DFT results

compound & symmetry & system & functional & remark & result & observed \\
\hline
Ni$_3$SnN & Pm$\bar{3}$m, no. 221 & - & optB88-vdW & - & lowest q = 0 optical phonon frequency ν$_{opt}$ (minus sign if imaginary) -79.79 cm⁻¹ & - \\
Mg$_2$SnTe$_3$ & Immm, no. 71 & - & LDA & - & lowest q = 0 optical phonon frequency ν$_{opt}$ (minus sign if imaginary) 56.39 cm⁻¹ & - \\
TiAuSi$_2$ & P4/mmm, no. 123 & - & PBEsol & - & lowest q = 0 optical phonon frequency ν$_{opt}$ (minus sign if imaginary) 93.64 cm⁻¹ & - \\
Rh$_7$Ga & Fm$\bar{3}$m, no. 225 & - & r²SCAN & - & lowest q = 0 optical phonon frequency ν$_{opt}$ (minus sign if imaginary) 112.6 cm⁻¹ & - \\
orthorhombic Ag$_3$Sn & - & +2% biaxial strain in the (001) plane, other dimensions held & r²SCAN & - & lowest q = 0 optical phonon frequency ν$_{opt}$ (minus sign if imaginary) 57.48 cm⁻¹ & - \\
SnPtS$_2$Te$_2$ & P3m1, no. 156 & +1% biaxial strain in the (0001) plane & rVV10 & doubtful: it relaxed to a cell whose proportions differ from the given one's by over 8% & lowest q = 0 optical phonon frequency ν$_{opt}$ (minus sign if imaginary) 26.45 cm⁻¹ & - \\
Mg$_2$GeO$_4$ & Imma, no. 74 & at 16 GPa & r²SCAN & - & lowest q = 0 optical phonon frequency ν$_{opt}$ (minus sign if imaginary) 167.3 cm⁻¹; ε$_∞$ (isotropic average) 3.120; long-wavelength refractive index n$_∞$ averaged over polarisation directions 1.766 & Mg2GeO4 (Fd-3m) at ambient pressure: refractive index 1.769 (powder, at 589 nm, grain immersion in white light) \\
GdAgO & P4/nmm & - & PBEsol & - & lowest q = 0 optical phonon frequency ν$_{opt}$ (minus sign if imaginary) 44.32 cm⁻¹ & - \\